Calculated properties

At the PBE level, BaZn4Si3 in P4/mmm shows an atomic volume of 19.3 Å³/atom.
At the LDA level, SiC in R3m (remark: doubtful: it includes the strain energy of another functional's geometry) shows a formation energy of 0.34 eV per atom. Experiment gives SiC (phase not stated) a formation enthalpy of -65.3 kJ/mol, or -0.338 eV/atom (298 K).
According to PBEsol, Mn4NiZn5 in Cmmm ((001) biaxial strain, ε∥ = +3%, ε⊥ = 0) has an average DOS within approximately ±0.2 eV of the Fermi level of 0.684 states/eV per atom, an electron spin polarization in an energy window around EF of -26.99 %, a max. atomic spin moment ms of 2.994 Bohr magnetons and a mean in-plane normal stress in the tension-positive convention of 5.900 GPa.
According to EAM (force field), PdNi5 in P-6m2 has a Voigt–Reuss–Hill shear modulus of 61.18 GPa, a Young's modulus (Voigt–Reuss–Hill average) of 161.6 GPa, an elastic tensor component C11 of 267.2 GPa, an elastic tensor component C12 of 133.7 GPa, an elastic tensor component C13 of 82.00 GPa and an elastic tensor component C33 of 232.3 GPa.
According to rigid-ion Morse (force field), Sr2ZrTiO6 in I4/m (under uniaxial strain of -1.5% in the [110] direction) has a strain energy of 2.018 meV atom⁻¹ and an axial stress under uniaxial loading (tensile positive) of -3.352 GPa.
According to PBE, TiSiC2 in P3m1 (remark: doubtful) has an electron effective mass of 0.31 m₀.
At the PET-MAD-S 1.6 (machine-learned potential) level, LaCuOS in P4/nmm shows an atomic volume of 16.7 Å³/atom. Experiment gives it a volume of 17.00 Å³/atom (diffraction).
At the PBEsol level, LuScSi2O7 in C2 shows a lowest optical phonon frequency at Γ (imaginary shown as negative) of 123.2 1/cm and a one-third of the trace of the high-frequency dielectric tensor of 3.424.
At the PBE level, Ga3AlAs4 in Cm (+1% biaxial strain in the (001) plane) shows a calculated band gap of 0.66 eV. In the lab, Ga0.75Al0.25As (alloy, F-43m) shows a band gap of 1.81 eV (film, 300 K, direct, reflectivity).
According to GFN1-xTB (tight binding), GeBi4Te7 in P-3m1 (under uniaxial strain of +2.4% in the [11-20] direction) has an atomic volume of 29.0 Å³/atom.
At the PBE+D3(BJ) level, Zr2Pt3S2Se8 in P-3m1 (under uniaxial strain of +2.4% in the [11-20] direction) shows a lattice parameter a of 3.722 Å, a lattice constant c of 26.68 Å, a mass per unit volume of 7.482 g/cm³, a mean nearest-neighbour distance of 2.547 Å, a shortest Pt–neighbor distance in the first coordination shell of 2.504 Å and a distance from Pt to its farthest first-shell neighbor of 2.529 Å.
At the SevenNet-l3i5 (machine-learned potential) level, La3ScGe3 in P-6m2 shows an elastic tensor component C44 of 37.45 GPa.
At the PET-OMat-S (machine-learned potential) level, In3PAsSb in Cm shows a Voigt–Reuss–Hill shear modulus of 23.41 GPa and a Young's modulus (Voigt–Reuss–Hill average) of 59.87 GPa.
According to GW (G0W0@PBEsol), MgZn3O4 in P3m1 (-1% (0001) biaxial strain) has a calculated lowest direct band-gap energy E_dir of 2.539 eV. Measurements on MgZn3O4 (alloy, P63mc) find a band gap of 3.83 eV (film, optical absorption).
According to PBEsol, Na2Cu2MoO6 in C2 has a formation energy of -1.38 eV per atom.
According to r2SCAN, ZrC in P63/mmc (at 5 GPa) has a lowest optical phonon frequency at Γ (imaginary shown as negative) of 214.9 1/cm.
At the PBE level, Cr3Mn3Bi2 in P-6m2 shows a formation energy of 0.45 eV per atom.
At the PBE level, Sc2O3 in Ia-3 (in the unit cell of In2O3) shows an electron effective mass of 1.35 m₀.
According to PBEsol, TaZn2 in Fd-3m (under uniaxial strain of +1% in the [111] direction) has a N(EF) of 0.370 states/eV per atom, a strain energy of 1.130 meV atom⁻¹ and an axial stress under uniaxial loading (tensile positive) of 2.505 GPa.
According to rSCAN, NaLi7O4 in P-43m has an electron effective mass of 0.64 m₀.
At the rev-vdW-DF2 level, gamma-CuBr in F-43m (+2% biaxial strain in the (001) plane) shows a strain energy of 1.513 meV atom⁻¹ and a mean in-plane normal stress in the tension-positive convention of 0.538 GPa.
According to WC, B2 ZnLa has an average DOS within approximately ±0.2 eV of the Fermi level of 1.066 states/eV per atom and an average vF of 4.068 10⁵ m/s.
At the rev-vdW-DF2 level, Ge2Si3C3Sn2 in P3m1 (+1% biaxial strain in the (0001) plane) shows an εzz (z normal to the (0001) plane) of -0.311 %.
According to PBE+U, Cu2MnF8 in P21/c has a formation energy of -2.09 eV per atom.
According to PBEsol, CuMnSb in I-4m2 (-1.5% uniaxial strain along [100]) has an atomic volume of 17.7 Å³/atom.
At the PET-MAD-S 1.6+D3(BJ) (machine-learned potential) level, InGa3S4 in P3m1 shows an atomic volume of 22.5 Å³/atom.
According to B3LYP, Ge4SSe3 in Pm has a calculated band gap of 1.86 eV. In experiments on GeS0.25Se0.75 (alloy, Pnma), the band gap is 1.27 eV (nanostructure, diffuse reflectance).
According to PBE, Hf2CSi in R-3m (+3.38% shear strain between [11-20] and [0001]) has an average DOS within approximately ±0.2 eV of the Fermi level of 0.367 states/eV per atom, a strain energy of 4.520 meV atom⁻¹ and a tangential stress of 2.732 GPa.
At the PBE level, Zr2PbSiO8 in I-4 shows an electron effective mass of 0.84 m₀.
At the PBE+D3(BJ) level, Al2Te3 in P-3m1 (+2.4% uniaxial strain along [11-20]) shows an average DOS within approximately ±0.2 eV of the Fermi level of 0.328 states/eV per atom, a strain energy of 3.220 meV atom⁻¹ and an axial stress under uniaxial loading (tensile positive) of 1.598 GPa.
According to revPBE, Mo (at 6 gigapascals) has an average DOS within approximately ±0.2 eV of the Fermi level of 0.625 states/eV per atom, an average vF of 7.977 10⁵ m/s, a direction-averaged Drude plasma frequency of 8.752 eV and a (ρλ)_avg over directions of 5.918 10⁻¹⁶ Ω m². Experimentally, Mo (Im-3m) has a product of resistivity and mean free path of 7.7 10⁻¹⁶ Ω m² (film, 295 K, by Fuchs' model, Fuchs-Sondheimer fit of resistivity against thickness). Experimentally, Mo (Im-3m) at ambient pressure has a plasma energy of 7.5 eV.
According to LDA, β-CoAl has an average DOS within approximately ±0.2 eV of the Fermi level of 0.514 states/eV per atom and an average vF of 3.058 10⁵ m/s.